Calculated properties

compound & space group & system & method & remark & result & measured \\
\hline
Au4H4SeS3 & Cm & - & r2SCAN+D3(BJ) & - & hole mass (harmonic mean over directions) 0.367 m_e; shear modulus (Hill average) 5.04 GPa; Young's modulus (Hill average) 13.97 GPa; highest zone-centre vibration of the computed cell 2513 cm⁻¹; Poisson's ratio (Hill average) 0.387 & - \\
Nb3Ru6InGa2 & Immm & - & HSE06 hybrid DFT & - & energy of formation -0.68 eV/atom & - \\
beta-cristobalite SiO2 & I-42d & +0.8% biaxial strain in the (001) plane & r2SCANh & - & calculated smallest direct gap 7.385 eV; energy relative to the unstrained cell -0.049 meV/atom; mean in-plane stress, positive in tension 0.276 GPa & unstrained SiO2 (P42/mnm): optical gap 8.75 eV (single crystal, 290 K, optical absorption threshold) \\
Sc2O2Se & P-3m1 & - & PET-MAD-S 1.6 (machine-learned potential) & - & elastic constant C44 85.70 GPa; Poisson's ratio (Hill average) 0.270; longitudinal speed of sound in a polycrystal 6.988 km/s; transverse speed of sound in a polycrystal 3.925 km/s; elastic Debye temperature 535.3 K & - \\
Nb3W2Mo & Amm2 & - & DFT (PBEsol) & - & volume 16.4 Å³/atom & - \\
TiHfIr2 & P4/mmm & - & DFT (PBEsol) & - & density of states within about 0.2 eV of the Fermi level 0.668 states/eV per atom; mean Fermi velocity 3.686 10⁵ m/s; shear modulus (Hill average) 85.40 GPa; Young's modulus (Hill average) 228.7 GPa; elastic constant C11 363.8 GPa; elastic constant C12 152.6 GPa & - \\
Ca3YLu2Ir6 & Cmmm & - & DFT (PBEsol) & - & lowest optical phonon at the zone centre (negative if imaginary) 62.38 cm⁻¹ & - \\
Sc6As2PSe3 & C2/m & - & r2SCAN+SOC & - & volume 20.1 Å³/atom & - \\
double perovskite Ba2HoSbO6 & - & - & DFT (PBEsol) & not the ground state; without LO-TO splitting & top optical phonon 745 cm-1 & - \\
LiAgTa2O6 & R3 & - & r2SCAN+D3(BJ)-ATM & - & static permittivity 52.7 & - \\
Ti4CdAg & P4/mmm & - & r2SCAN meta-GGA & - & phonon-limited resistivity at 300 K 45.7 μΩ cm & - \\
Zr2InAl & P4/mmm & +0.5% biaxial strain in the (100) plane & r2SCAN meta-GGA & - & density of states within about 0.2 eV of the Fermi level 0.633 states/eV per atom; mean Fermi velocity 4.251 10⁵ m/s; energy relative to the unstrained cell 0.713 meV/atom; mean in-plane stress, positive in tension 1.053 GPa & - \\